Calculated properties

Task: estimate the GGA-PBE result for L10 NiCu [P4/mmm, tetragonal].
Answer: energy of formation 0.05 eV per atom

Q: What does SevenNet-0 (machine-learned potential) give for CoNiGeSi [Pmn2₁, orthorhombic]?
A: The volume is 12.6 Å³ per atom.

Task: estimate the GGA-PBEsol result for CdGeAs₄P₂ [P6̄m2, hexagonal] (at 12 GPa).
Answer: volume 16.7 Å³ per atom

Task: estimate the GFN1-xTB (tight binding) result for SnSi11 [C222] (at 12 GPa).
Answer: density of states within about 0.4 eV of the Fermi level 0.480 states/eV per atom

Task: estimate the SevenNet-l3i5+D3(BJ) (machine-learned potential) result for alpha-Ga₄GeO₈ [C2/m, monoclinic].
Answer: energy of formation -1.87 eV per atom

Task: estimate the PET-OMAD-S (machine-learned potential) result for intermetallic SrSnBi₂ [I4/mmm, tetragonal].
Answer: elastic constant C11 52.97 GPa, elastic constant C12 44.59 GPa, elastic constant C13 38.24 GPa, elastic constant C33 57.05 GPa and elastic constant C44 -15.92 GPa

Q: What does r²SCAN give for GeSi₂O₆ [C222, orthorhombic] (+3.6% biaxial strain in the (100) plane, other dimensions held)?
A: The mean distance to the nearest neighbour is 1.647 Å, the shortest distance from O to its first shell of neighbours is 1.630 Å and the longest distance from O to its first shell of neighbours is 1.754 Å.

Task: estimate the AM05 result for the tungsten molybdenum nitride WMo₇N₈ [P3m1, trigonal] (-4.5% biaxial strain in the (0001) plane).
Answer: density of states within about 0.4 eV of the Fermi level 0.505 states/eV per atom

Task: estimate the PW91 result for FeCuCdAl [P4mm] (at 8 GPa).
Answer: density of states within about 0.2 eV of the Fermi level 0.595 states/eV per atom, mean Fermi velocity 3.292 10⁵ m/s, spin polarisation near the Fermi level -44.01 % and largest spin moment on one atom 2.095 μB

Q: What does WC give for O3-type NaCoO₂ (+1% uniaxial strain along [1-100])?
A: The volume is 9.4 Å³ per atom.

Q: What does EAM (force field) give for intermetallic Fe₂Pt₃Ni₃ [P4mm, tetragonal] (remark: without LO-TO splitting)?
A: The top optical phonon is 285 cm⁻¹.

Task: estimate the PET-OMAD-S (machine-learned potential) result for the vanadium tungsten molybdenum silicide VWMo₂Si₈ [I4̄m2, tetragonal].
Answer: bulk modulus 198 GPa

Task: estimate the LDA result for IrCo6 [Cmcm].
Answer: computed band gap 0.00 eV

Task: estimate the PBE+D3(BJ) result for ScAl₂P₂As [P6̄m2, hexagonal] (remark: doubtful: the gap is so narrow that the bands may be inverted).
Answer: hole mass (harmonic mean over directions) 0.420 m_e

Q: What does HSE06@PBE give for bridgmanite (MgSiO3) [Pnma] (+1.5% uniaxial strain along [100], other dimensions held)?
A: The computed band gap is 7.52 eV.
When unstrained MgSiO3 (enstatite, Pbca) is measured, the band gap is 8.8 eV (300 K, normal-incidence specular reflectance).

Q: What does LDA give for WMoS₃Se [P3m1, trigonal] (+1.6% biaxial strain in the (0001) plane)?
A: The computed band gap is 0.40 eV.

Task: estimate the GGA-PBEsol result for CeAgCuGe2 [I-4m2] (-0.5% biaxial strain in the (001) plane).
Answer: net moment 0.15 μB per atom

Q: What does r²SCAN give for marcasite FeS₂ [Pnnm, orthorhombic] (+1.5% biaxial strain in the (001) plane)?
A: The hole mass (harmonic mean over directions) is 0.855 m_e, the energy relative to the unstrained cell is 6.219 meV/atom and the mean in-plane stress, positive in tension is 5.108 GPa.

Q: What does WC give for Ti4Sn2CN [P-3m1]?
A: The computed band gap is 0.00 eV.

Q: What does GGA-PBE give for the tantalum silicide TaSi₂ [I4/mmm, tetragonal]?
A: The volume is 14.8 Å³ per atom.
In the lab, TaSi2 (P6422) shows a volume of 14.47 Å³/atom (diffraction).

Task: estimate the GGA-PBE result for PbSnPBi [R3m].
Answer: volume 34.7 Å³ per atom

Task: estimate the GGA-PBE result for the potassium tin phosphide KSn₃P₃ [Pnma, orthorhombic] (-1.2% uniaxial strain along [010]).
Answer: longest distance from K to its first shell of neighbours 3.448 Å and mean transverse strain 0.517 %

Task: estimate the LAK result for the zirconium molybdenum silicide ZrMoSi₄ [Cmme, orthorhombic].
Answer: density of states within about 0.4 eV of the Fermi level 0.236 states/eV per atom

Q: What does GGA-PBEsol give for intermetallic CoCu₂Al [P3m1, trigonal] (at 10 GPa)?
A: The net moment is 0.16 μB per atom.

Q: What does GGA-PBE give for Zn₂As₂O₇ [C2/m, monoclinic] (-2.4% biaxial strain in the (010) plane)?
A: The hole mass (harmonic mean over directions) is 1.753 m_e, the energy relative to the unstrained cell is 6.584 meV/atom and the mean in-plane stress, positive in tension is -3.316 GPa.

Q: What does GGA-PBEsol give for RbBe₂BO₃F₂ [R32, rhombohedral] (on the lattice of CsBe2BO3F2)?
A: The static permittivity is 6.3.

Task: estimate the GGA-PBE result for a sheet of CdBr2 (on the lattice of CdCl2).
Answer: ionization potential 7.05 eV

Q: What does GGA-PBEsol give for the molybdenum ruthenium germanide MoRuGe₂ [P2₁, monoclinic]?
A: The density of states within about 0.2 eV of the Fermi level is 0.650 states/eV per atom.

Task: estimate the r²SCAN result for intermetallic W₂Nb₃ [Fmmm, orthorhombic].
Answer: density of states within about 0.2 eV of the Fermi level 0.820 states/eV per atom

Q: What does optB88-vdW give for the yttrium gallium nitride YGaN₂ [R3̄m, rhombohedral]?
A: The hole mass (harmonic mean over directions) is 0.680 m_e.

Q: What does optB88-vdW give for GeSn₂N₄ [P2₁/m, monoclinic]?
A: The computed band gap is 0.77 eV.

Task: estimate the GLLB-SC result for the copper cobalt aluminum selenide CuCo₄AlSe₈ [F4̄3m, cubic] (remark: doubtful).
Answer: hole mass (harmonic mean over directions) 0.561 m_e